Simulation summary

- Co2PtPd (Pmmm), on the lattice of Co2PtCu: HSE06 magnetization M 1.20 μB per atom
- tetragonal CrRhPd6 (P4/mmm): LDA (remark: not the ground state; doubtful) magnetization M 0.19 μB per atom
- tetragonal Sc4CoCu3 (P4/mmm), -1.2% biaxial strain in the (001) plane: HSE06 density of electronic states g(E) within roughly 0.2 eV on either side of the Fermi level 0.521 states/eV per atom, spin polarisation near the Fermi level 3.67 %
- HgZnS2 (P63mc): LDA electron band mass 0.06 mₑ
- trigonal Ga2AlN2P (P3m1), at 5 GPa: r2SCAN+rVV10 density of electronic states g(E) within roughly 0.2 eV on either side of the Fermi level 0.071 states/eV per atom
- 4H-Ge, +3% shear strain between [11-20] and [1-100]: TPSS energy difference ΔE with respect to the unstrained lattice 3.060 meV atom⁻¹, shearing stress (τ) 1.380 GPa
- MgRh2CoC (P4/mmm): MS-B86bl density of electronic states g(E) within roughly 0.2 eV on either side of the Fermi level 0.352 states/eV per atom, spin polarisation near the Fermi level -58.79 %, largest single-site spin moment (m_max) 1.116 μ_B
- triclinic C8H14O4 (P1): HSE06+BSE lowest direct exciton binding energy 4.088 eV, energy of the first bright exciton 5.896 eV, real part of the complex refractive index at 589 nm with excitonic effects 1.648
- monoclinic In2Al2P3Sb (Cm): HSE06 polycrystalline transverse sound velocity 3.010 km/s, θD from the mean sound velocity 341.9 K
- orthorhombic CaIrPd (Imma), on the lattice of CaIrNi: PBEsol R(589 nm) 65.68 %, 589 nm refractive index 2.519, absorption index k at 589 nm 4.120, 193 nm refractive index 1.264, absorption index k at 193 nm 1.574
- orthorhombic Mo3RuIrPt (Amm2): r2SCAN atomic volume 14.9 Å³/atom
- orthorhombic Zn2CdTe3 (Cmc2_1): HSE06 lowest zone-center optical phonon frequency (negative if imaginary) 37.44 cm^-1
- cubic Pb2SnTiO6 (Fm-3m): LDA electron band mass 0.29 mₑ
- LiIrSn2O6 (R3): MACE-MPA-0 (machine-learned potential) atomic volume 11.8 Å³/atom
- orthorhombic SbF3 (Ama2): rev-vdW-DF2 (remark: doubtful) lattice parameter b 7.365 angstrom, length of lattice vector c 4.823 angstrom [experiment: a = 7.26, b = 7.46, c = 4.95 Å (diffraction, on the paper's own axes)]
- trigonal SnGeSi4 (P-3m1): BLYP (remark: doubtful: it includes the strain energy of another functional's geometry) E_f 0.13 eV atom⁻¹
- orthorhombic Sr2Cr3Ge2 (Pmma): PBE cell length a 9.513 angstrom, lattice parameter b 4.250 angstrom, length of lattice vector c 7.912 angstrom
- rhombohedral V3W3RhGa (R3): r2SCAN atomic volume 14.4 Å³/atom
- VInO3 (P63/mmc): r2SCAN magnetization M 0.40 μB per atom
- rhombohedral C4F6 (R-3m): HSE06+D3 calculated minimum direct energy gap 7.713 eV
- cubic Li2PtH6 (Fm-3m): RPA@r2SCAN E_f -0.33 eV atom⁻¹
- trigonal Cu2Pt (P-3m1): PBEsol c13 134.1 GPa, c33 318.3 GPa, c44 57.20 GPa, Poisson's ratio (Voigt–Reuss–Hill average) 0.333, polycrystalline P-wave velocity 4.730 km/s, polycrystalline transverse sound velocity 2.367 km/s
- rhombohedral TiB2 (R-3m): HSE06 density of electronic states g(E) within roughly 0.2 eV on either side of the Fermi level 0.235 states/eV per atom
- AgC5N6H3 (P21/c): MS0 atomic volume 11.2 Å³/atom [experiment: volume 10.72 Å³/atom (273 K, diffraction)]